HfTiO4 (P212121) / r2SCAN meta-GGA / magnetization M 0.00 μB per atom
CdGaAlSiAs4 (Pc) / r²SCANh / volume 23.2 A^3/atom
GaAlS3 (Cm) / HSE06 hybrid DFT / theoretical smallest direct band-gap energy Eg,dir 3.05 eV / theoretical band gap in the presence of spin-orbit coupling 3.03 eV
Mg2Pb (magnesium plumbide) (P4_2/mnm), (210) surface / r2SCAN meta-GGA (remark: perhaps lowered by a distortion) / specific surface energy 0.28 J/m^2
Mg15Al2N2 (P3m1) / r2SCAN meta-GGA / D_calc 1.98 g/cm^3 / E_compound − E_competing phases 43 meV/atom / cohesive energy of the solid 2.53 eV per atom / N(EF) 0.28 per eV per atom
SrPbTiSnS6 (P2_1/m) / Meep, on r²SCAN with the gap of HSE06 / wire-grid extinction ratio (ER) at λ = 248 nm 45.1 dB / TM transmittance of the wire-grid polarizer at 248 nm 37 %
LaSnS (P4/nmm), (111) surface / r²SCAN+rVV10 / WF 3.28 eV
K2TeSe (Pnma) / r²SCAN with independent particles and HSE06's gap, where absorption reaches 1 per μm (remark: by direct transitions alone, 0.70 eV above the indirect gap) / threshold energy hν for an absorption coefficient of 1 per micron 2.93 eV
Ba2SiS4 (barium thiosilicate) (Pnma) / r²SCAN+rVV10 / D_calc 3.94 g/cm^3 / E_compound − E_competing phases -36 meV/atom / cohesive energy of the solid 5.00 eV per atom; vs measured: density 3.936 g/cm³ (orthorhombic, single crystal, X-ray density)
rocksalt thorium monoselenide / GGA-PBEsol / volume 25.3 A^3/atom; vs measured: volume 25.35 Å³/atom (diffraction)
Sm3Pd4As4 (Immm) / r2SCAN meta-GGA / ρph(300 K) along the best-conducting direction (r2SCAN) 51.61 μΩ-cm
ZrNbSi2P5 (R3m) / r²SCAN+D4 (remark: the magnetic order is undecided) / maximum atomic magnetic moment μ_max 0.13 Bohr magnetons / volume magnetization μ0M 0.03 T / absolute DOS spin polarization at EF 60 %